Simulation summary

Task: estimate the DFT (PBEsol) result for Ni$_2$CoTi$_2$Si$_4$ in P$\bar{3}$m1.
Answer: bulk modulus B$_0$ 168 GPa

Q: What does r2SCAN meta-GGA give for MgSnN2 in Cm?
A: The bulk modulus B$_0$ is 133 GPa.

Task: estimate the SOGGA result for BaTiS3 in P4mm (remark: doubtful).
Answer: bulk modulus B$_0$ 83 GPa
In the lab, BaTiS3 (P63/mmc) shows a bulk modulus of 55.4 GPa (powder, synchrotron XRD in a diamond anvil cell).

Task: estimate the DFT (PBEsol) result for PuZn2 in Fd-3m.
Answer: bulk modulus B$_0$ 80 GPa

Q: What does PET-OMat-S (machine-learned potential) give for CuIn4AlTe8 in P-42m?
A: The bulk modulus B$_0$ is 23 GPa.

Q: What does optB86b-vdW give for L12 AuCu$_3$?
A: The bulk modulus B$_0$ is 154 GPa.
Measurements on it find a bulk modulus of 152 GPa.

Task: estimate the r2SCAN meta-GGA result for ordered ZnS$_{0.25}$Se$_{0.75}$ in Pmm2.
Answer: bulk modulus B$_0$ 68 GPa

Q: What does MACE-MPA-0 (machine-learned potential) give for TiPtAl2 in P4/mmm?
A: The bulk modulus B$_0$ is 154 GPa.

Task: estimate the PET-OMat-S (machine-learned potential) result for CoCa$_3$O in Pm$\bar{3}$m.
Answer: bulk modulus B$_0$ 42 GPa

Q: What does r2SCAN meta-GGA give for TlYSe$_2$ in R$\bar{3}$m (with the lattice vectors of ScTlSe$_2$)?
A: The bulk modulus B$_0$ is 65 GPa.

Task: estimate the r2SCAN meta-GGA result for ZrTaCr$_2$C$_4$ in P2/m (with the lattice vectors of Cr$_2$TaNbC$_4$).
Answer: bulk modulus B$_0$ 288 GPa

Task: estimate the SevenNet-0 (machine-learned potential) result for AsGaCl6 in R-3.
Answer: bulk modulus B$_0$ 25 GPa